## Al2PAs (R3m), +1% biaxial strain in the (0001) plane, other dimensions held
DFT-LDA results
calculated band gap: 1.40 eV

## HgCdSe$_2$ (P$\bar{4}$m2, tetragonal)
PBEsol0 results
calculated band gap: 1.22 eV

## MgZn3O4 (Cm), -1% uniaxial strain along [001]
HSE06@PBE results
calculated band gap: 3.11 eV
measured: Mg0.25Zn0.75O (alloy, wurtzite, P63mc): band gap = 3.8 eV (film, 300 K, optical absorption)

## Mg$_5$Se$_4$Te (I$\bar{4}$m2, tetragonal)
HSE results
calculated band gap: 2.78 eV

## ReW$_3$ (P4/mmm, tetragonal)
rSCAN results
calculated band gap: 0.00 eV
measured: ReW3 (A15, Pm-3n): band gap = 0 eV (a metal, no gap)

## gallium arsenide, lattice parameters set to GaP values
GGA-PBEsol results
calculated band gap: 1.09 eV
measured: unstrained GaAs (cubic, F-43m): band gap = 1.35 eV

## ScInN2 (R-3m)
HSE results
calculated band gap: 3.09 eV

## AlBN$_2$ (Pmc2$_1$, orthorhombic), +3% axial strain in the [100] direction
GGA-PBE results
calculated band gap: 4.38 eV

## Ge$_2$SbAuO$_5$ (P3m1, trigonal)
HSE results
calculated band gap: 0.00 eV

## InCuLa$_2$ (P4/mmm, tetragonal)
GGA-PBE results
calculated band gap: 0.00 eV

## NiO8Cl2, sheet, +1% biaxial strain in its plane
RPBE+U results
calculated band gap: 4.26 eV

## Nb$_2$AsP (Cm, monoclinic)
HSE results
calculated band gap: 0.00 eV

## Ni$_5$Co$_3$B$_4$ (Amm2, orthorhombic), under 8 GPa
GGA-PBE results
calculated band gap: 0.00 eV

## Zn$_2$SeTe (P3m1, trigonal)
r2SCAN+D3(BJ) results
calculated band gap: 0.93 eV
measured: ZnSe0.5Te0.5 (alloy, F-43m): band gap = 2.3 eV

## boron phosphide (R$\bar{3}$m, rhombohedral)
GGA-PBEsol results
calculated band gap: 0.66 eV
measured: BP (adamantine, F-43m): band gap = 2.0 eV (300 K)

## InSc$_2$N$_3$ (P$\bar{3}$m1, trigonal)
GGA-PBE results
calculated band gap: 1.02 eV

## γ-molybdenum monocarbide (P$\bar{6}$m2, hexagonal)
WC results
calculated band gap: 0.00 eV
measured: MoC (NaCl type, Fm-3m): band gap = 0 eV (a metal, no gap)

## SnSi$_4$C$_5$ (P3m1, trigonal), under biaxial strain of -3.6% in the (0001) plane
GGA-PBEsol results
calculated band gap: 0.21 eV

## zirconium disulfide (P$\bar{3}$m1, trigonal)
HSE06@PBE results
calculated band gap: 1.62 eV
measured: band gap = 1.78 eV (single crystal, optical absorption)

## NiTi$_3$Si$_4$ (Pm, monoclinic), +1% axial strain in the [010] direction
GGA-PBEsol results
calculated band gap: 0.00 eV

## BaZrGe2O7 (Imma)
GGA-PBE results
calculated band gap: 2.26 eV

## SnCa$_3$I$_8$ (P3m1, trigonal)
HSE06@PBE results
calculated band gap: 2.73 eV

## TiO2 (Pca21), on the lattice of HfO2
GGA-PBEsol results
calculated band gap: 1.94 eV
measured: unstrained TiO2 (phase not stated): band gap = 3.2 eV

## arsenic triselenide (C2/m, monoclinic)
PBE+D3(BJ) results
calculated band gap: 0.52 eV
measured: As2Se3 (amorphous): optical gap = 1.76 eV (300 K, liquid quenched)

## LiCl (P63mc), at 4 GPa
r²SCAN results
calculated band gap: 7.07 eV
measured: LiCl (rock salt, Fm-3m) at ambient pressure: band gap = 9.4 eV (mostly low-temperature values)

## Mo$_2$W$_2$S$_5$Se$_3$ (P3m1, trigonal), under biaxial strain of +3.6% in the (0001) plane, other dimensions fixed
GFN1-xTB (tight binding) results
remark: doubtful: it relaxed to a cell whose proportions differ from the given one's by over 8%
calculated band gap: 0.18 eV

## GeSi$_3$O$_8$ (C2/m, monoclinic), under biaxial strain of +1.5% in the (010) plane
GGA-PBE results
calculated band gap: 3.45 eV

## rock-salt BaSe (Fm-3m)
HSE results
calculated band gap: 2.92 eV
measured: band gap = 3.42 eV (NaCl type, single crystal, 2 K, indirect, X conduction band to Gamma valence band)

## beta-indium monoselenide
HSE06@PBE results
calculated band gap: 0.98 eV
measured: band gap = 1.28 eV

## cubic SrRuO3 (Pm-3m), at 7.5 GPa
HSE results
calculated band gap: 0.00 eV
measured: SrRuO3 (Pnma) at ambient pressure: band gap = 0 eV (a metal, no gap)

## tungsten diselenide (P6$_3$/mmc, hexagonal), lattice parameters set to HfSe$_2$ values
HSE results
calculated band gap: 0.37 eV
measured: unstrained WSe2 (2H): band gap = 1.2 eV (indirect, bulk, approximate)

## BiSb$_3$S$_6$, 2D slab, lattice parameters set to BiSb$_3$Se$_6$ values
HSE06@PBE results
calculated band gap: 1.09 eV